First-principles data

Within DFT-PBEsol, a neutral silicon monovacancy in TiFeSi (Pnma) (24-atom simulation cell) is found to have an average DOS within approximately ±0.4 eV of the Fermi level of 0.811 states/eV per atom. Within DFT-PBEsol, In4GaB3Sb8 (P3m1) is found to have a formation energy of 0.32 eV per atom. Within DFT (r2SCAN), copper on the silver site in Ag2HgGeSe3Te (Cm) (1-in-8 replacement) is found to have a substitution energy E_sub of -0.11 eV. A neutral tantalum monovacancy in Ta2WVS8 (Imm2) (relative to the pure elements, supercell of 24 atoms) was studied in r2SCAN+D3(BJ), where its formation energy equals 5.82 eV. A neutral nickel antisite on the yttrium site (14-fold site) in Y5Ni2Bi (Fmmm) (relative to the pure elements, supercell of 32 atoms) was studied in PET-OMat-S (machine-learned potential), where its formation energy equals 0.16 eV. Within DFT (r2SCAN), Mg substituting for Hf in rock-salt HfN (Fm-3m) (1 in 27) (remark: doubtful) is found to have a substitution energy E_sub of 0.68 eV. Within DFT (r2SCAN), a neutral titanium antisite on the niobium site (site 2 of 3) in Ti4Nb3 (P21/m) (28-atom simulation cell) is found to have a mean outward relaxation of the nearest neighbours around the defect of -0.012 angstrom and a maximum host-atom displacement of 0.301 angstrom. Nb4VRu (110) (P4/mmm) (11.2-Å-thick slab) was studied in DFT (r2SCAN) (remark: doubtful), where its average DOS within approximately ±0.2 eV of the Fermi level equals 0.954 states/eV per atom. Nickel on the platinum site (10-fold site) in CaPt4Ga6 (P-6m2) (1-in-12 replacement) was studied in DFT (r2SCAN), where its average DOS within approximately ±0.4 eV of the Fermi level equals 0.353 states/eV per atom. La2AsSb (110) (P4/mmm) (9.4-Å-thick slab) was studied in DFT-PBEsol, where its average DOS within approximately ±0.2 eV of the Fermi level equals 0.076 states/eV per atom. Within mTASK, a neutral gallium antisite on the aluminum site (site 3 of 3) in GaAl3N4 (Cc) (32-atom simulation cell) is found to have a computed largest spacing between adjacent energy levels near the Fermi level of 4.669 eV and a computed HOMO-LUMO gap of 4.669 eV. Experiment gives GaAl3N4 (alloy, P63mc) a band gap of 5.2 eV (film, doped, 295 K, photoluminescence). Within DFT (r2SCAN), a neutral copper antisite on the iridium site in MgSc4Ir2Cu (R-3m) (32-atom simulation cell) is found to have an average DOS within approximately ±0.4 eV of the Fermi level of 0.625 states/eV per atom. Within DFT (r2SCAN), chromium on the lutetium site in M'-lutetium tantalate (1-in-4 replacement) is found to have a total magnetic moment per cell of 3 μ_B and a maximum site-projected spin moment of 2.855 μ_B. Within DFT-PBEsol, the (010) surface of Pb4SnS4Se (Cm) (6.3 Å film) is found to have a surface energy γ of 0.51 J m⁻². An atomically thin sheet of NaTaBr6 (C2/m) (number of layers: 1) was studied in r2SCAN+D3(BJ), where its conduction band minimum below the vacuum level equals 4.95 eV. Ga3Al2P4Sb (R3m) was studied in HISS, where its computed VBM–CBM gap equals 0.87 eV.